Simulation summary

orthorhombic NaNi3GeSi [Imm2, no. 44]
functional: DFT (PBE)
unit-cell parameter a: 6.707 angstrom
cell parameter along the b axis: 9.333 angstrom
lattice parameter c: 5.495 angstrom

trigonal Sn3S4Se2 [P3m1, no. 156]
functional: PBE+D3(BJ)
unit-cell parameter a: 3.721 angstrom
lattice parameter c: 17.58 angstrom
ρ_calc: 5.061 g/cm³
mean nearest-neighbor separation: 2.619 angstrom
shortest center-to-vertex distance in the S coordination polyhedron: 2.593 angstrom
longest center-to-vertex distance in the S coordination polyhedron: 2.603 angstrom

rhombohedral HfNbO4 [R-3m, no. 166]
functional: DFT (PBE)
unit-cell parameter a: 3.552 angstrom
lattice parameter c: 17.57 angstrom
ρ_calc: 8.703 g/cm³
mean nearest-neighbor separation: 2.177 angstrom

trigonal WMoSSe3 [P3m1, no. 156], -1% uniaxial strain along [11-20]
functional: PBE+D3(BJ)
unit-cell parameter a: 3.243 angstrom
lattice parameter c: 12.60 angstrom
ρ_calc: 7.986 g/cm³
mean nearest-neighbor separation: 2.486 angstrom
shortest center-to-vertex distance in the S coordination polyhedron: 2.407 angstrom
longest center-to-vertex distance in the S coordination polyhedron: 2.414 angstrom

In4AlGaAs4Sb2 [P3m1], -1.6% uniaxial strain along [1-100]
functional: DFT (PBEsol)
unit-cell parameter a: 4.279 angstrom
lattice parameter c: 21.17 angstrom
ρ_calc: 5.376 g/cm³
mean nearest-neighbor separation: 2.573 angstrom
shortest center-to-vertex distance in the In coordination polyhedron: 2.631 angstrom
longest center-to-vertex distance in the In coordination polyhedron: 2.824 angstrom

HfMn3Fe3SiGe5 [P2]
functional: DFT (PBEsol)
unit-cell parameter a: 4.941 angstrom
cell parameter along the b axis: 7.959 angstrom
lattice parameter c: 4.960 angstrom
ρ_calc: 8.825 g/cm³
mean nearest-neighbor separation: 2.475 angstrom
β (conventional cell): 119.5 deg

PtPdZn2 [Pmmm], -1% biaxial strain in the (001) plane
functional: DFT (PBEsol)
unit-cell parameter a: 2.817 angstrom
cell parameter along the b axis: 3.386 angstrom
lattice parameter c: 5.749 angstrom
ρ_calc: 13.09 g/cm³
mean nearest-neighbor separation: 2.629 angstrom
shortest center-to-vertex distance in the Pt coordination polyhedron: 2.632 angstrom

tetragonal ordered Mo0.5W0.5O3 [P4mm, no. 99]
functional: DFT (PBEsol)
unit-cell parameter a: 5.283 angstrom
lattice parameter c: 3.988 angstrom
ρ_calc: 5.606 g/cm³
mean nearest-neighbor separation: 1.805 angstrom
longest center-to-vertex distance in the O coordination polyhedron: 1.896 angstrom

monoclinic Ti8Al4CN3 [P2/m, no. 10], +3% biaxial strain in the (001) plane
functional: DFT (PBE)
unit-cell parameter a: 5.379 angstrom
cell parameter along the b axis: 3.106 angstrom
lattice parameter c: 13.41 angstrom
ρ_calc: 4.039 g/cm³
mean nearest-neighbor separation: 2.298 angstrom
shortest center-to-vertex distance in the N coordination polyhedron: 2.111 angstrom

orthorhombic CoCu2Al3 [Fmm2, no. 42], at 10 GPa
functional: DFT (PBEsol)
unit-cell parameter a: 4.562 angstrom
cell parameter along the b axis: 8.698 angstrom
lattice parameter c: 7.475 angstrom
ρ_calc: 5.978 g/cm³
mean nearest-neighbor separation: 2.388 angstrom
longest center-to-vertex distance in the Co coordination polyhedron: 2.989 angstrom

rhombohedral La3Ir8Ag [R3m, no. 160]
functional: DFT (PBEsol)
unit-cell parameter a: 5.358 angstrom
lattice parameter c: 26.38 angstrom
ρ_calc: 15.66 g/cm³
mean nearest-neighbor separation: 2.772 angstrom
shortest center-to-vertex distance in the La coordination polyhedron: 3.066 angstrom
longest center-to-vertex distance in the La coordination polyhedron: 3.720 angstrom

trigonal ordered Ga0.5Al0.5N [P3m1, no. 156], +1% uniaxial strain along [0001]
functional: DFT (PBEsol)
unit-cell parameter a: 3.140 angstrom
lattice parameter c: 5.146 angstrom
ρ_calc: 4.712 g/cm³
mean nearest-neighbor separation: 1.914 angstrom
shortest center-to-vertex distance in the N coordination polyhedron: 1.907 angstrom
longest center-to-vertex distance in the N coordination polyhedron: 1.970 angstrom

trigonal ordered Mg0.5Zn0.5O [P3m1, no. 156], -0.75% biaxial strain in the (0001) plane
functional: DFT (PBEsol)
unit-cell parameter a: 3.243 angstrom
lattice parameter c: 5.173 angstrom
ρ_calc: 4.289 g/cm³
mean nearest-neighbor separation: 1.968 angstrom
shortest center-to-vertex distance in the O coordination polyhedron: 1.958 angstrom
longest center-to-vertex distance in the O coordination polyhedron: 1.985 angstrom

tetragonal RuNiAl2 [P4/mmm, no. 123], +1.2% uniaxial strain along [001]
functional: DFT-LDA
unit-cell parameter a: 2.938 angstrom
lattice parameter c: 5.691 angstrom
ρ_calc: 7.224 g/cm³
mean nearest-neighbor separation: 2.514 angstrom
shortest center-to-vertex distance in the Ni coordination polyhedron: 2.510 angstrom
longest center-to-vertex distance in the Ni coordination polyhedron: 2.938 angstrom

trigonal Cs2MnNiI6 [P-3m1, no. 164]
functional: DFT (PBE)
unit-cell parameter a: 8.281 angstrom
lattice parameter c: 6.880 angstrom
ρ_calc: 4.637 g/cm³
mean nearest-neighbor separation: 3.072 angstrom
shortest center-to-vertex distance in the Mn coordination polyhedron: 2.881 angstrom
longest center-to-vertex distance in the Mn coordination polyhedron: 2.881 angstrom

Nb2AlC MAX phase [P63/mmc, no. 194]
functional: DFT (PBE)
unit-cell parameter a: 3.117 angstrom
lattice parameter c: 13.94 angstrom
ρ_calc: 6.365 g/cm³
mean nearest-neighbor separation: 2.359 angstrom
shortest center-to-vertex distance in the C coordination polyhedron: 2.187 angstrom
longest center-to-vertex distance in the C coordination polyhedron: 2.187 angstrom
experimental value: a = 3.107, c = 13.888 Å (X-ray diffraction), density 6.34 g/cm³ (polycrystal)